Calculated properties

## tetragonal HfSnO₄ (hafnium tin oxide) (P4̄m2)
AM05 results
theoretical smallest direct gap: 1.806 eV

## trigonal Mo₂Se₃Te (P3m1)
PBE0@PBE results
theoretical smallest direct gap: 2.363 eV
observed: Mo2Se3Te (alloy, P63/mmc): optical gap = 1.42 eV (1 layer, photoluminescence peak)

## Li2SnMoO6 (R3)
PBE results
theoretical smallest direct gap: 2.214 eV

## GaTe (gallium telluride), nanosheet
PBEsol results
theoretical smallest direct gap: 1.986 eV

## tetragonal In₅AlN₆ (indium aluminum nitride) (P4̄m2)
HSE06 results
theoretical smallest direct gap: 0.981 eV

## rhombohedral InAl₃O₆ (indium aluminum oxide) (R3)
HSE06 results
theoretical smallest direct gap: 5.540 eV

## Ga3PSb2 (Imm2), -3.6% biaxial strain in the (010) plane
r2SCAN+rVV10 results
theoretical smallest direct gap: 0.502 eV

## InSbSeTe₂, nanosheet
WC results
theoretical smallest direct gap: 0.646 eV

## LiCl (P63mc), at 1 GPa
PBE+D3(BJ) results
theoretical smallest direct gap: 5.965 eV
observed: LiCl (rock salt, Fm-3m) at ambient pressure: band gap = 9.4 eV (mostly low-temperature values)

## rhombohedral MgZnGaAl₃O₈ (R3m)
PBEsol results
theoretical smallest direct gap: 3.890 eV

## rhombohedral ScAlO₃ (scandium aluminum oxide) (R3c), at 4 GPa
WC results
theoretical smallest direct gap: 4.874 eV

## SiSn (P-6m2)
HSE06@PBE results
theoretical smallest direct gap: 0.756 eV

## tetragonal Cs₃ZnCl₅ (cesium zinc chloride) (I4/mcm), +1% uniaxial strain parallel to [100]
HSE06@PBE results
theoretical smallest direct gap: 5.851 eV

## rhombohedral Ba₂PCl (R3̄m), +0.8% uniaxial strain parallel to [112̄0]
WC results
theoretical smallest direct gap: 1.038 eV

## cubic LiF (lithium fluoride) (F4̄3m), at 6 GPa
HSE06@PBE results
theoretical smallest direct gap: 10.48 eV
observed: LiF (Fm-3m) at ambient pressure: band gap = 14.2 eV (single crystal, direct)

## tetragonal Sr₂TiN₂Br₂ (I4/mmm), +1.6% uniaxial strain parallel to [001]
PBEsol results
remark: doubtful: the gap is so narrow that the bands may be crossed or inverted
theoretical smallest direct gap: 0.422 eV

## rock-salt YN (Fm3̄m)
PBEsol results
remark: doubtful: the gap is so narrow that the bands may be crossed or inverted
theoretical smallest direct gap: 0.440 eV
observed: smallest direct gap = 1.45 eV (powder, optical absorption edge)

## hexagonal AlGa₃B₄N₄P₄ (P6̄m2), constrained to the AlGa₃B₄N₄As₄ lattice
PBE+D3(BJ) results
theoretical smallest direct gap: 0.483 eV

## monoclinic MnPS₃ (C2/m), +2.25% uniaxial strain parallel to [010]
LDA results
theoretical smallest direct gap: 1.135 eV
observed: unstrained MnPS3 (monoclinic, C2/m): band gap = 3.0 eV

## LiGe3P3 (Pmc21)
HSE06@PBE results
theoretical smallest direct gap: 1.679 eV

## LuTaO4 (I-4m2)
r2SCAN results
theoretical smallest direct gap: 3.465 eV

## zinc-blende SiGe (F-43m)
GW (G0W0 from PBE) results
theoretical smallest direct gap: 2.246 eV

## Janus SnSSe (P3m1), at 4 GPa
LDA results
theoretical smallest direct gap: 0.848 eV

## rhombohedral MgCdSSe (R3m)
HSE06 results
theoretical smallest direct gap: 2.156 eV